GaFe3Sc2 in R-3m by DFT (r2SCAN) → maximum atomic magnetic moment μ_max 2.47 Bohr magnetons, net magnetization 0.00 T, magnitude of the spin polarization at the Fermi level 0.00 %, energy change from FM to the most stable non-FM ordering -22 meV per magnetic atom
Ni3Tb2B6 in Cmmm by DFT (r2SCAN) (remark: 4f moments left out; the magnetic order is undecided) → maximum atomic magnetic moment μ_max 0.31 Bohr magnetons, net magnetization 0.06 T, magnitude of the spin polarization at the Fermi level 18 %, energy change from FM to the most stable non-FM ordering 3 meV per magnetic atom
BaSb3O6 in R-3 by DFT (r2SCAN) (remark: the magnetic order is undecided) → maximum atomic magnetic moment μ_max 0.12 Bohr magnetons, net magnetization 0.07 T, magnitude of the spin polarization at the Fermi level 80 %, energy change from FM to the most stable non-FM ordering 3 meV per magnetic atom
YMn6Sn6 in P6/mmm by DFT (r2SCAN) (remark: the magnetic order is undecided) → maximum atomic magnetic moment μ_max 3.73 Bohr magnetons, net magnetization 0.95 T, magnitude of the spin polarization at the Fermi level 39 %, energy change from FM to the most stable non-FM ordering 0.0 meV per magnetic atom; vs lab value: ordered moment 2.15 μB (powder, for Mn, 2 K, neutron diffraction)
RuLa2NaO6 in P2_1/c by DFT (r2SCAN) → maximum atomic magnetic moment μ_max 1.58 Bohr magnetons, net magnetization 0.00 T, energy change from FM to the most stable non-FM ordering -9 meV per magnetic atom; vs lab value: ordered moment 1.87 μB (monoclinic double perovskite, for Ru, 4 K, neutron powder diffraction)
Mn2HgCuO6 in C2/m by r2SCAN+U → maximum atomic magnetic moment μ_max 2.62 Bohr magnetons, net magnetization 0.00 T, energy change from FM to the most stable non-FM ordering -37 meV per magnetic atom
Tc4Ti3U in Pmmm by DFT (r2SCAN) → maximum atomic magnetic moment μ_max 0.66 Bohr magnetons, net magnetization 0.00 T, magnitude of the spin polarization at the Fermi level 0.00 %, energy change from FM to the most stable non-FM ordering -4 meV per magnetic atom
monoclinic Cr3S4 by DFT (r2SCAN) → maximum atomic magnetic moment μ_max 3.19 Bohr magnetons, net magnetization 0.00 T, magnitude of the spin polarization at the Fermi level 0.00 %, energy change from FM to the most stable non-FM ordering -11 meV per magnetic atom; vs lab value: ordered moment 2.3 μB (monoclinic, for Cr, neutron diffraction)
AlLa3Si2 in Cmcm by r2SCAN+rVV10 → maximum atomic magnetic moment μ_max 0.08 Bohr magnetons, net magnetization 0.00 T, magnitude of the spin polarization at the Fermi level 0.00 %, energy change from FM to the most stable non-FM ordering -6 meV per magnetic atom
WCuO3F2 in P2_1/m by r2SCAN+U → maximum atomic magnetic moment μ_max 0.78 Bohr magnetons, net magnetization 0.00 T, energy change from FM to the most stable non-FM ordering -1 meV per magnetic atom
RuGdPO in P4/nmm by DFT (r2SCAN) → maximum atomic magnetic moment μ_max 6.85 Bohr magnetons, net magnetization 0.00 T, magnitude of the spin polarization at the Fermi level 0.00 %, energy change from FM to the most stable non-FM ordering -6 meV per magnetic atom
InCo in P4/nmm by DFT-PBEsol (remark: the magnetic order is undecided) → maximum atomic magnetic moment μ_max 1.55 Bohr magnetons, net magnetization 0.48 T, magnitude of the spin polarization at the Fermi level 47 %, energy change from FM to the most stable non-FM ordering 2 meV per magnetic atom
EuLi2SiTe4 in I-42m by DFT (r2SCAN) → maximum atomic magnetic moment μ_max 6.97 Bohr magnetons, net magnetization 0.00 T, energy change from FM to the most stable non-FM ordering -3 meV per magnetic atom
V2CuO6 in P-1 by r2SCAN+U (remark: the magnetic order is undecided) → maximum atomic magnetic moment μ_max 0.65 Bohr magnetons, net magnetization 0.00 T, energy change from FM to the most stable non-FM ordering 0.0 meV per magnetic atom; vs lab value: ordered moment 0.72 μB (triclinic, for Cu, 0 K, powder neutron diffraction with NMR extrapolation)
Cr5Se8 in C2/m by DFT (r2SCAN) → maximum atomic magnetic moment μ_max 2.91 Bohr magnetons, net magnetization 0.55 T, magnitude of the spin polarization at the Fermi level 96 %, energy change from FM to the most stable non-FM ordering 19 meV per magnetic atom
Chevrel phase Mo6LiSe8 in R-3 by DFT (r2SCAN) (remark: the magnetic order is undecided) → maximum atomic magnetic moment μ_max 0.05 Bohr magnetons, net magnetization 0.02 T, magnitude of the spin polarization at the Fermi level 10 %, energy change from FM to the most stable non-FM ordering 0.0 meV per magnetic atom